Simulation summary

Crystal & Symmetry & System & Theory & Remark & Result & experiment \\
\hline
Al$_5$Co$_4$Nb & No. 123 & - & HSE & - & average volume per atom 12 A^3/atom & - \\
CaZnSi & I41md & - & HSE & - & near-Fermi-level density of states (DOS, window half-width ≈ 0.2 eV) 0.305 states/eV per atom; G$_{VRH}$ 35.53 GPa; E$_{Hill}$ 88.64 GPa; elastic stiffness constant C$_{11}$ 91.17 GPa; elastic stiffness constant C$_{12}$ 45.17 GPa; elastic stiffness constant C$_{13}$ 25.20 GPa & - \\
Ba$_2$SbAsO$_6$ & No. 225 & - & DD-PBE0 & - & computed E$_g$ 1.5 eV & - \\
2H-barium nickelate & - & -1.5% biaxial strain in the (10-10) plane & vdW-DF-C09 & - & average volume per atom 13 A^3/atom & unstrained BaNiO3 (P63/mmc): volume = 13.20 Å³/atom (diffraction) \\
hafnium germanate & No. 113 & - & GGA-PBEsol & - & elastic stiffness constant C$_{13}$ 152.8 GPa; elastic stiffness constant C$_{33}$ 470.7 GPa; elastic stiffness constant C$_{44}$ 114.5 GPa; ν$_H$ 0.279; longitudinal sound velocity v$_l$ (polycrystalline) 6.814 km/s; v$_t$ (polycrystal) 3.774 km/s & - \\
HfScC$_2$ & No. 194 & - & OFR2 & - & E$_f$ -0.8 eV atom⁻¹ & - \\
Ti4W & I4/m & - & r²SCAN & - & near-Fermi-level density of states (DOS, window half-width ≈ 0.2 eV) 1.520 states/eV per atom & - \\
BiAuRb$_2$ & No. 63 & - & HSE & - & computed E$_g$ 1.3 eV & - \\
CuZn$_2$Au$_6$ & No. 2 & - & vdW-DF3-opt1 & - & near-Fermi-level density of states (DOS, window half-width ≈ 0.4 eV) 0.292 states/eV per atom & - \\
vacancy-ordered double perovskite Cs2SnCl6 & Fm-3m & - & r²SCAN & without LO-TO splitting & highest Γ-point phonon frequency 299 cm⁻¹ & highest zone-centre phonon = 308 cm⁻¹ (vacancy-ordered double perovskite, powder, Raman spectroscopy) \\
Mg6InSn & P4/mmm & - & SevenNet-l3i5 (machine-learned potential) & - & B$_0$ 41 GPa & - \\
ordered Ta$_{0.5}$Nb$_{0.5}$Pd & No. 123 & - & HSE & - & average volume per atom 16 A^3/atom & - \\
RbBa2TaO5 & Immm & +1.6% biaxial strain in the (010) plane & r²SCAN & - & average volume per atom 18 A^3/atom & - \\
As$_4$S$_3$O & No. 1 & +1.5% biaxial strain in the (001) plane & PET-OMAD-S+D3(BJ) (machine-learned potential) & - & E$_{strained}$ − E$_{unstrained}$ 2.439 meV atom⁻¹; average in-plane stress (tensile positive) 1.291 GPa & - \\
ZrNiSi & Imma & - & BEEF-vdW & - & E$_f$ -0.7 eV atom⁻¹ & - \\
CuRh$_2$Hf$_3$ & No. 123 & - & GGA-PBEsol & - & average volume per atom 17 A^3/atom & - \\